Compound  Space group  Case  Functional  Remark  Result  expt.
L12 MgAg3  Pm-3m  -  GGA-PBEsol  -  lattice constant a 4.0791 Å  a = 4.109 Å (diffraction)
zincblende Ge0.5Si0.5  -  substitutional Co on the Ge site (Co_Ge), each chemical potential set to the energy per atom of the pure element  rev-vdW-DF2 with HSE06 band edges  not checked against measurements  formation energy with Fermi level in mid gap 1.26 eV; most stable charge with Fermi level in mid gap -1 e  -
octafluorocyclobutane adsorbed on amorphous Si3N4 with 4.3 NH2 and 4.3 NH per nm²  -  non-dissociative adsorption, θ = 0.86 nm⁻²  r²SCAN+rVV10  not checked against measurements; one small patch, and a learned potential made the glass; the surface is metastable, as it has a lower form  adsorption energy (negative if bound) -0.55 eV  -
aqueous cleavage of the Si-H bond of Si-H on the dimer of a nine-atom cage cut from Si(100) and capped with H (a cluster model of silicon) by HF2⁻  -  1 M etchant, 3 more waters treated explicitly, associative channel  ωB97M-V/SMD//B3LYP-D4  this method missed its lab check; the change with temperature is unreliable  Gibbs energy barrier at 80 °C (largest rise from the reactants or any minimum reached first) 120.9 kJ/mol; log10 of the Eyring rate per bond in s⁻¹ (80 °C, 1 mol/L of etchant) -5.0  -
orthorhombic disilicon dinitride oxide  Cmc21, #36  Cr interstitial defect (Cr_i)  r²SCAN with HSE06 band edges  a lower state may be missing; less sure for a partly filled d or f shell; the host's gap may be too narrow  transition level above valence band (+1/-1) 5.13 eV; transition level below conduction band (+1/-1) 1.48 eV; transition level above valence band (-1/-2) 5.76 eV; transition level below conduction band (-1/-2) 0.86 eV  -
bare (100) face of TiN  -  reaction [C5H9O2]* + Ru(tmm)(CO)3 → [C5H9O2]Ru(tmm)(CO)2* + CO (Ru(tmm)(CO)3 = tricarbonyl(trimethylenemethane)ruthenium) at a full inhibitor layer of pivalic acid (bound by tBuCOOH → C5H9O2* + ½ H2; 3.9 per nm²), 1.78 nm² surface unit cell, gas-phase pressure of 10 Pa  transition-state theory on r²SCAN+rVV10  not checked against measurements; from a constrained structure, not a true saddle; its electronic state is in doubt; the reference layer relaxed to a lower form; with estimated vibrations  log10 of the prefactor of the reaction from the adsorbed state in s⁻¹ (250 °C) 11.3; log10 of the rate constant of the reaction from the adsorbed state in s⁻¹ (250 °C) -76.0  -
Zn(OAc) + Cl⁻ channel of DEA to gaseous ZnCl(OAc)  -  -  B2GP-PLYP-D3(BJ)//ωB97X-D3(BJ)  not checked against measurements  thermochemical threshold energy at 0 K 0.86 eV  -
H atom transfer from adsorbed CH3CH(CH3)NCH2 to the Si-terminated CoSi2(111) surface, leaving CH3CH(CH3)NCH*  -  -  harmonic transition-state theory on rev-vdW-DF2  this method missed its lab check on barriers  log10 of the forward rate constant in s⁻¹ (200 °C) 8.0; log10 of the forward rate constant in s⁻¹ (300 °C) 9.0; log10 of the forward rate constant in s⁻¹ (400 °C) 9.7; log10 of the backward rate constant in s⁻¹ (300 °C, per site at unit coverages) 5.7; log10 of the reaction probability per collision from the gas (300 °C) 0.0  -
SiC  P63mc  single Shockley stacking fault (2,4) on (0001), 6H polytype, Zhdanov numbers counted towards the Si face, repeated every 45 Å  TASK on r²SCAN geometries  not checked against measurements  computed band gap narrowing 0.176 eV; valence band edge relative to the perfect crystal's 0.013 eV; conduction band edge relative to the perfect crystal's -0.162 eV  -
missing N atom near the interface of a Si2N2O film on Si(001)  -  at a depth of 2.6 Å in amorphous Si2N2O from interface 2, 3-fold coordinated by Si  TASK  one site in one model; one charge is only metastable; the defect moves or rebonds away from this site; a lower state of another sort isn't counted; the same calculation in HSE06 missed its lab check  transition level above valence band of Si (0/-1) 1.39 eV  -
initially clean amorphous HfO2 after adsorption of 2.5 HBr/nm²  -  1.20 nm² surface cell  r²SCAN+rVV10  a rebuilt layer, which a real surface needn't reach; one patch of a glass that a learned potential made  number of broken back bonds in the cell 1  -
gas-to-solid reaction forming one Mo(s) from MoCl5(g) and 5/2 CH3CH2OH(g), with 5/2 CH3CHO(g) and 5 HCl(g) as by-products  -  -  ωB97M(2) with measured sublimation enthalpies  the same calculation in ωB97M-V missed its lab check  reaction enthalpy at 298 K 1.20 eV  -
diamond-cubic germanium  Fd-3m, #227  B interstitial defect (B_i), +1 charge state, 1 × 10²⁰ defects per cm³, excluding phonon scattering by free carriers  HSE06 (partly with r²SCAN force constants) + T-matrix and Boltzmann transport  the same calculation in r2SCAN missed its lab check on dopants that give free carriers; from a small supercell, whose images affect the defect strongly  lattice thermal conductivity at 300 K (with only the defect's force-constant change, as if it had no mass) 46.2 W/(m K)  -
diamond cubic silicon  Fd-3m, #227  substitutional Cu (Cu_Si), charge +1, spin 1, about C3v symmetry, nucleus: Si with 4 Si at 2.36 Å, 7.7 Å from the atom with the most spin, mean of 6 alike  r²SCAN on HSE06 geometries  the ground state is unsure; the isotropic part lacks core polarization  isotropic ²⁹Si hyperfine coupling a -2.79 MHz; axial ²⁹Si hyperfine coupling b (A∥ = a + 2b) -1.02 MHz  -
monoclinic IGZO  P2/m, #10  substitutional Rh on the Ga site (Rh_Ga), Ga and Zn ordered in rows, charge +1, spin 1/2, about Cs symmetry, nucleus: In with 6 O at 2.16 to 2.23 Å, 4.98 Å from the atom with the most spin, mean of 2 alike  PBEsol on HSE06 geometries  the isotropic part lacks core polarization  isotropic ¹¹⁵In hyperfine coupling a 4.36 MHz; axial ¹¹⁵In hyperfine coupling b (A∥ = a + 2b) 0.21 MHz  -
orthorhombic Pca2₁ ZrO2  -  stress-free, single domain, axis 1 the long one and 3 along the polarization as counted from fluorite  LDA  not checked against measurements  elastic constant C44 87 GPa; elastic constant C55 94 GPa; elastic constant C66 131 GPa  -